Within DFT-r2SCAN, Be4WHfC4 [P63/mmc] is found to have a volume per atom of 8.6 Å3/atom.
Within DFT-PBE, Cs2KCl [I-42d] is found to have a volume per atom of 85.4 Å3/atom.
PtPdSi [P4/nmm] (spin polarization neglected) was studied in DFT-r2SCAN, where its volume per atom equals 15.1 Å3/atom.
Ca2Rb3Br6F [I4/mmm] was studied in r²SCAN+rVV10, where its volume per atom equals 34.5 Å3/atom.
U2KO6 [Fm-3m] was studied in r²SCAN+U, where its volume per atom equals 16.8 Å3/atom.
VFeO3 [R3c] was studied in PBE+U, where its volume per atom equals 10.5 Å3/atom.
MoTl3Cl5 [Cmme] was studied in r²SCAN+U+rVV10, where its volume per atom equals 28.0 Å3/atom.
Within DFT-r2SCAN, Li4Rh9Zn3Ga2 [P-3m1] is found to have a volume per atom of 12.9 Å3/atom.
half-Heusler SnPtTi was studied in r²SCAN+rVV10, where its volume per atom equals 19.6 Å3/atom. Measurements on it find a volume of 19.48 Å³/atom (diffraction).
Fe4SiP3 [Pm] was studied in DFT-r2SCAN, where its volume per atom equals 11.4 Å3/atom.
Ag3Rb3As2 [R-3m] was studied in DFT-PBE, where its volume per atom equals 31.4 Å3/atom.
Zr3Sr3Se2S4 [P-62m] was studied in HSEsol, where its volume per atom equals 21.4 Å3/atom.
Within DFT-r2SCAN, PtLaAs [P-6m2] is found to have a volume per atom of 22.6 Å3/atom.
NpLi2O3 [Cmmm] was studied in DFT-r2SCAN, where its volume per atom equals 12.5 Å3/atom.
Within r²SCAN+rVV10, Mo2RbBr7 [C2] is found to have a volume per atom of 28.7 Å3/atom.
C14 Laves phase Cd2Ca was studied in DFT-r2SCAN, where its volume per atom equals 24.9 Å3/atom.
Within r²SCAN+U+rVV10, FeMg2Tl4Cl11 [Amm2] is found to have a volume per atom of 26.7 Å3/atom.
In2Co4NbTa [P4/mmm] was studied in DFT-r2SCAN, where its volume per atom equals 14.4 Å3/atom.
Within r²SCAN+rVV10, Na2PdC2 [Fddd] is found to have a volume per atom of 17.8 Å3/atom.
Within DFT-r2SCAN, B2 LuZn [Pm-3m] is found to have a volume per atom of 20.7 Å3/atom. Experimentally, it has a volume of 21.27 Å³/atom (diffraction).
V3H5 [P-3m1] (spin polarization neglected) was studied in DFT-r2SCAN, where its volume per atom equals 6.7 Å3/atom.
RbGeO(PO4) [Pna21] was studied in DFT-r2SCAN, where its volume per atom equals 12.9 Å3/atom.
Within DFT-PBE, PtPdFe [Imm2] is found to have a volume per atom of 14.5 Å3/atom.
Within r²SCAN+U, iron sesquioxide [P3121] is found to have a volume per atom of 14.5 Å3/atom. In the lab, Fe2O3 (R-3c) shows a volume of 10.09 Å³/atom (diffraction).
Sn2Ru3NiMg2 [R3m] was studied in DFT-r2SCAN, where its volume per atom equals 15.2 Å3/atom.
KNa5O3 [R-3m] was studied in r²SCAN+rVV10, where its volume per atom equals 15.4 Å3/atom.
lithium calcium borate [P-62m] was studied in DFT-r2SCAN, where its volume per atom equals 11.6 Å3/atom. Experiment gives LiCaBO3 (Pbca) a volume of 10.30 Å³/atom (diffraction).
Within DFT-r2SCAN, MnLaC2 [Pmc21] is found to have a volume per atom of 14.7 Å3/atom.
Within HSE06+D3, ZnBrCl [Cmc21] is found to have a volume per atom of 27.0 Å3/atom.
potassium chromium(III) sulfate [P-3] was studied in r²SCAN+U, where its volume per atom equals 13.2 Å3/atom.
RbNa2Be3Sb3 [P-62m] was studied in HSEsol, where its volume per atom equals 25.3 Å3/atom.
RuTiMn2O6 [Ibca] was studied in r²SCAN+U, where its volume per atom equals 11.1 Å3/atom.